VB3 (001) in C2/m, #12, 16.5 Å film by HSE06 hybrid DFT (remark: doubtful: it includes the strain energy of another functional's geometry) -> surface energy σ 3.96 J/m^2
ZrAgScSe4 in Imma, #74, neutral scandium vacancy, 28-atom cell by HSE06 hybrid DFT -> calculated widest band gap in the vicinity of the Fermi level 0.945 eV, calculated gap between the highest occupied and lowest unoccupied levels 0.000 eV
CaMgLa2 in P4/mmm, (110) surface, 5.7 Å film by HSE03+SOC -> electron work function 3.06 eV
Mg4IrRhGe2 in P-6m2, Al substituting for Ge (next to 3 Ir), 1 in 8 by r2SCAN meta-GGA -> energy of substitution -0.23 eV
MgZn2Te3 in Cmc21, neutral Zn vacancy (site 1 of 2), 24-atom cell by DFT (PBEsol) (remark: doubtful: it relaxed to a cell whose proportions differ from the given one's by over 8%) -> net spin magnetic moment per cell 0.273 Bohr magnetons, maximum local spin moment 0.044 Bohr magnetons
CdMg3S4 in P-43m, #215, sulfur-site selenium, 1 in 16 by r2SCAN+D3(BJ) -> energy of substitution 0.48 eV
SrRuIrSi2 in I-4m2, (100) surface, 6.2 Å film by r2SCAN meta-GGA -> electron work function 3.93 eV
AlIn3Sb4 in R3m, #160 by r2SCAN meta-GGA -> lattice parameter a 4.569 Å, lattice constant c 44.74 Å
CsHO in Pnma, #62 by r2SCAN+rVV10 -> formation enthalpy -1.47 eV atom⁻¹ [expt.: CsHO (Cmcm): formation enthalpy = -417.73 kJ/mol (298 K)]
L12 Pt3Sn in Pm-3m by DFT (PBEsol) -> V/N 16.1 A^3/atom [expt.: volume = 16.00 Å³/atom (diffraction)]
PoSbBr in P3m1, #156, two-dimensional crystal, 4 layers by TPSS (remark: doubtful) -> electron work function 6.38 eV
AlAgY (11-20) in P-6m2, #187, 9.1 Å film by HSE06 hybrid DFT (remark: doubtful: it includes the strain energy of another functional's geometry) -> surface energy σ 1.40 J/m^2
InGaN2 in Cc, neutral Cu interstitial, 32-atom cell, from the pure elements by r2SCAN meta-GGA -> formation energy 3.97 eV
Ga2InN2As in P3m1, #156 by SevenNet-l3i5 (machine-learned potential) -> elastic constant C44 28.47 GPa, ν (Hill average) 0.339, empirical-model Hv 4.968 GPa, polycrystalline longitudinal sound velocity 4.780 km/s, transverse wave speed cT in a polycrystalline solid 2.361 km/s, elastic Debye temperature θD 308.4 K
tetragonal spinel V2MnO4 in I41/amd, #141, vanadium-site lead, 1 in 8 by r2SCAN meta-GGA (remark: not the ground state) -> lattice parameter a 6.159 Å, lattice constant c 8.474 Å, average distance from the impurity site to the 6 nearest atoms 2.407 Å, atomic volume change ΔΩ/Ω0 4.878 %
InMg5 in Cmmm, #65, neutral magnesium vacancy (site 3 of 3), 36-atom cell by DFT-LDA -> electronic DOS in a window of about ±0.4 eV centered on the Fermi energy 0.423 states/eV per atom